Calculated properties

| Crystal | Symmetry | Theory | Result | experiment |
|---|---|---|---|---|
| wurtzite gallium(III) antimonide | P63mc | DFT (PBEsol) | elastic modulus C44 24.23 GPa; Poisson's ratio νH in the Hill approximation 0.253; empirically estimated Vickers hardness 4.536 GPa; isotropic aggregate VP 4.037 km/s; aggregate shear-wave velocity VS 2.323 km/s; elastic Debye temperature θD 251.2 K | GaSb (F-43m): Poisson's ratio 0.248 (isotropic average of measured elastic constants), longitudinal speed of sound 4.26 km/s (298 K), transverse speed of sound 2.52 km/s, Debye temperature 266 K (referred to 0 K); GaSb (sphalerite, F-43m): Knoop hardness 4.48 GPa (varies by 0.27 GPa with indenter orientation) |
| BAl2As2Sb | I-4m2 | DFT (PBEsol) | elastic modulus C44 43.22 GPa; Poisson's ratio νH in the Hill approximation 0.278; empirically estimated Vickers hardness 5.992 GPa; isotropic aggregate VP 5.460 km/s; aggregate shear-wave velocity VS 3.028 km/s; elastic Debye temperature θD 361.1 K | - |
| AlRhRuTa | P4mm | PET-OMat-S (machine-learned potential) | elastic modulus C44 89.98 GPa; Poisson's ratio νH in the Hill approximation 0.346; isotropic aggregate VP 5.148 km/s; aggregate shear-wave velocity VS 2.495 km/s; elastic Debye temperature θD 339.7 K | - |
| chalcopyrite copper gallium ditelluride | - | PET-OMAD-S (machine-learned potential) | elastic modulus C44 30.81 GPa; highest zone-center phonon frequency of the computed cell 201.5 cm^-1; Poisson's ratio νH in the Hill approximation 0.315; isotropic aggregate VP 3.724 km/s; aggregate shear-wave velocity VS 1.935 km/s; elastic Debye temperature θD 215.1 K | longitudinal speed of sound 3.98 km/s (roughly, by ultrasonic pulses), transverse speed of sound 2.115 km/s (polycrystal, ultrasonic pulse-echo), Debye temperature 229 K (from elastic constants, from speeds of sound) |
| zircon-type ScPO4 | I41/amd | PET-OMAD-S (machine-learned potential) | elastic modulus C44 96.37 GPa; highest zone-center phonon frequency of the computed cell 1053 cm^-1; Poisson's ratio νH in the Hill approximation 0.275; isotropic aggregate VP 8.531 km/s; aggregate shear-wave velocity VS 4.756 km/s; elastic Debye temperature θD 720.8 K | - |
| tantalum monophosphide | I41md | DFT (PBEsol) | elastic modulus C44 117.5 GPa; Poisson's ratio νH in the Hill approximation 0.266; isotropic aggregate VP 5.798 km/s; aggregate shear-wave velocity VS 3.272 km/s; elastic Debye temperature θD 434.9 K | - |
| HgZn2SSe2 | I-4m2 | PET-OMat-S (machine-learned potential) | elastic modulus C44 34.07 GPa; Poisson's ratio νH in the Hill approximation 0.308; isotropic aggregate VP 3.823 km/s; aggregate shear-wave velocity VS 2.014 km/s; elastic Debye temperature θD 230.5 K | - |
| ZrHfN2 | P4/mmm | MACE-MPA-0 (machine-learned potential) | elastic modulus C44 99.60 GPa; Poisson's ratio νH in the Hill approximation 0.298; isotropic aggregate VP 6.463 km/s; aggregate shear-wave velocity VS 3.466 km/s; elastic Debye temperature θD 504.2 K | - |